When zinc-blende BP in F-43m is calculated with DFT (r2SCAN), the computed direct band gap is 3.647 eV. Measurements on BP (F-43m) find a smallest direct gap of 4.25 eV (film, photo- and electroreflectance).
We ran PBE+SOC on rock-salt RbBr in Fm-3m (at 1 GPa) and found that its computed direct band gap is 4.205 eV. As measured, RbBr (rocksalt, Fm-3m) at ambient pressure has a band gap of 7.4 eV.
We ran DFT (PBE) on Al2O3 in R-3 (-4.5% biaxial strain in the (0001) plane) (remark: doubtful) and found that its hole eff. mass (directional harmonic avg.) is 1.211 mₑ.
When MgO3Zn2 in #8 is calculated with DFT (PBE), the effective mass of electrons is 0.22 mₑ.
When Ba2BiNbO6 in #123 is calculated with DFT (PBEsol), the volume is 16 Å³/atom.
When Hg5Sn in #155 is calculated with DFT (PBE), the unit-cell edge length a is 5.915 Å, the lattice constant c is 15.91 Å, the density ρ is 11.59 g/cm³ and the mean NN distance is 3.259 Å.
We ran revTPSS on Li8ZrO6 in R-3 and found that its computed direct band gap is 5.344 eV.
When Na5NiSO2 in P4/mmm is calculated with DFT (PBE), the density ρ is 2.299 g/cm³, the mean NN distance is 2.213 Å, the unit-cell edge length a is 4.606 Å, the lattice constant c is 8.091 Å and the average of the 2 shortest interatomic distances from the Ni site is 1.771 Å. As measured, Na5NiSO2 (P4/mmm) has a = 4.582, c = 8.141 Å (diffraction).
We ran SevenNet-0 (machine-learned potential) on a 2D sheet of SSeW and found that its average two-dimensional elastic modulus E2D is 65.19 N/m.
We ran DFT (PBEsol) on GeSiTaTi in #47 (-4.5% biaxial strain in the (001) plane, other dimensions held) (remark: doubtful: the average over energy may be far from the value at the Fermi level itself, and can even change the other way) and found that its electronic DOS in a window of about ±0.2 eV centered on the Fermi energy is 0.483 states/eV per atom.
We ran RPBE on Ge2NbSn in #115 and found that its formation enthalpy is 0.5 eV atom⁻¹.
We ran GW (G₀W₀@PBEsol) on rock-salt LiCl in Fm-3m (+3% biaxial strain in the (110) plane) and found that its computed band gap is 8.6 eV. In experiments on unstrained LiCl (NaCl structure, Fm-3m), the band gap is 9.4 eV.
We ran DFT (r2SCAN) on CHf6N5 in #164 (-0.5% uniaxial strain along [1-100]) and found that its computed band gap is 0.0 eV.
When InN2Y in #166 is calculated with DFT (PBE), the volume is 14 Å³/atom.
When MoN2W in #9 (-3% biaxial strain in the (001) plane) is calculated with DFT (r2SCAN) (remark: doubtful), the energy relative to the unstrained structure is 32.25 meV/atom.
When AgLaO2 in R-3m (on the lattice of KLaO2) is calculated with DFT (PBEsol), the effective mass of electrons is 0.35 mₑ.
When monoclinic AlNbO4 in #12 (+1.5% biaxial strain in the (100) plane) is calculated with HSE06@PBE, the computed direct band gap is 5.655 eV.
When MnS in #166 (+3.6% biaxial strain in the (0001) plane) is calculated with PET-OMat-S (machine-learned potential), the energy relative to the unstrained structure is 11.99 meV/atom and the average in-plane normal stress (+ tensile, − compressive) is 2.964 GPa.
We ran DFT (PBE) on Mn2SSe in P3m1 (remark: not the ground state) and found that its average Fermi velocity is 1.674 10⁵ m/s and its largest on-site spin moment is 4.155 μ_B.
When a sheet of NbWTe4 is calculated with PW91, the electronic DOS in a window of about ±0.2 eV centered on the Fermi energy is 0.652 states/eV per atom.
When GeH3Zr in #63 is calculated with DFT (PBE), the formation enthalpy is -0.3 eV atom⁻¹.
We ran DFT (r2SCAN) on GeNa2O3 in #36 (+3% biaxial strain in the (001) plane) (remark: doubtful) and found that its hole eff. mass (directional harmonic avg.) is 3.369 mₑ and its energy relative to the unstrained structure is 9.370 meV/atom.
When I6InLi2Lu in #225 is calculated with DFT (PBE), the density ρ is 3.619 g/cm³, the mean NN distance is 3.287 Å, the unit-cell edge length a is 12.50 Å and the average of the 6 shortest interatomic distances from the Lu site is 2.962 Å.
When O8Ti3Zr in #21 (+1% uniaxial strain along [001]) is calculated with vdW-DF-cx, the computed direct band gap is 2.197 eV.
When RbLiO in P63/mmc is calculated with optB88-vdW, the effective mass of electrons is 0.36 mₑ.
When Se6SiW6Zn in #174 (at 9 GPa) is calculated with DFT (PBE), the volumetric change is -13.19 %.
When Ru2Si4TaTi in #10 (on the lattice of TiTaNi2Si4) is calculated with DFT (PBEsol), the computed band gap is 0.0 eV.
When SiGe3 in P-6m2 is calculated with DFT (PBEsol) (remark: without LO-TO splitting), the top zone-centre optical mode is 453 1/cm.
We ran PET-OMat-S (machine-learned potential) on AgY2Ge2 in P4/mbm and found that its formation enthalpy is -0.7 eV atom⁻¹.
We ran DFT-LDA on HgPb2Sn2Te5 in #99 (at 1 GPa) (remark: doubtful) and found that its electronic DOS in a window of about ±0.2 eV centered on the Fermi energy is 0.317 states/eV per atom.
We ran DFT (PBEsol) on Ge3O8Si in #10 and found that its formation enthalpy is -2.0 eV atom⁻¹.
We ran DFT (r2SCAN) on Al3GaIn2N6 in #156 (at 10 GPa) and found that its static relative permittivity is 9.